Computed values

Crystal  Space group  Functional  Result  experiment
VCoNiSi3  R3m  DFT-PBEsol  C33 350.7 GPa; C44 83.92 GPa  -
Sn₂GeSeTe₂  P3m1  DFT-PBEsol  C33 55.78 GPa; C44 35.67 GPa; Poisson's ratio (Hill) 0.242; longitudinal acoustic velocity (polycrystalline average) 3.531 km s⁻¹; polycrystalline shear wave velocity 2.060 km s⁻¹; elastic-constant Debye temperature TD 224.4 K  -
WPI  P6₃mc  PBE+D3(BJ)  C33 154.7 GPa; C44 51.33 GPa  -
Sn2CdZnO4  P4/mmm  DFT-PBEsol  C33 190.7 GPa; C44 34.44 GPa; highest Γ-point phonon frequency of the simulation cell 271.9 cm^-1  -
GeSb₂Se₂Te₂  R-3m  DFT (LDA)  C33 83.12 GPa; C44 54.25 GPa; Poisson's ratio (Hill) 0.265; longitudinal acoustic velocity (polycrystalline average) 3.930 km s⁻¹; polycrystalline shear wave velocity 2.223 km s⁻¹; elastic-constant Debye temperature TD 248.2 K  -
ordered W₀.₅Mo₀.₅N  P3m1  DFT-PBEsol  C33 676.9 GPa; C44 50.42 GPa  -
cadmium germanium nitride (CdGeN₂)  P3m1  DFT-PBEsol  C33 318.4 GPa; C44 40.98 GPa  -
YB2C2  P4/mbm  DFT-PBEsol  C33 227.5 GPa; C44 94.72 GPa; Poisson's ratio (Hill) 0.212; longitudinal acoustic velocity (polycrystalline average) 8.999 km s⁻¹; polycrystalline shear wave velocity 5.442 km s⁻¹; elastic-constant Debye temperature TD 832.1 K  Debye temperature = 680 K (polycrystal, calorimetric, T^3 term of the heat capacity)
ordered Mg₀.₅Zn₀.₃₇₅Cd₀.₁₂₅Te  R3m  DFT-PBEsol  C33 71.05 GPa; C44 12.64 GPa; highest Γ-point phonon frequency of the simulation cell 280.5 cm^-1; ΔH_mix relative to MgCdTe₂ (R3m) and MgZnTe₂ (R3m) 1.565 meV atom⁻¹  -
CrMoS₂Se₂  P3m1  PBE+D3(BJ)  C33 43.34 GPa; C44 11.76 GPa; Poisson's ratio (Hill) 0.258  -
InAlO3  R3c  DFT-r2SCAN  C33 269.8 GPa; C44 98.47 GPa; highest Γ-point phonon frequency of the simulation cell 698.3 cm^-1; Poisson's ratio (Hill) 0.261; longitudinal acoustic velocity (polycrystalline average) 7.355 km s⁻¹; polycrystalline shear wave velocity 4.182 km s⁻¹  -
ordered InP₀.₈As₀.₂  I-4m2  DFT-PBE  C33 83.20 GPa; C44 39.30 GPa; Poisson's ratio (Hill) 0.277; empirically predicted hardness HV 4.521 GPa; longitudinal acoustic velocity (polycrystalline average) 4.520 km s⁻¹; polycrystalline shear wave velocity 2.512 km s⁻¹  -
Y2ScAlN4  R3m  DFT-PBE  C33 379.2 GPa; C44 110.3 GPa  -
WSiC2  P63mc  DFT-PBE  C33 455.4 GPa; C44 58.79 GPa  -
ordered ZnS₀.₇₅Te₀.₂₅  P3m1  DFT-PBEsol  C33 132.7 GPa; C44 25.07 GPa; Poisson's ratio (Hill) 0.305; longitudinal acoustic velocity (polycrystalline average) 4.802 km s⁻¹; polycrystalline shear wave velocity 2.545 km s⁻¹; elastic-constant Debye temperature TD 305.6 K  -
Bi₂SSeTe  R3m  PBE+D3(BJ)  C33 45.14 GPa; C44 27.89 GPa; Poisson's ratio (Hill) 0.243  -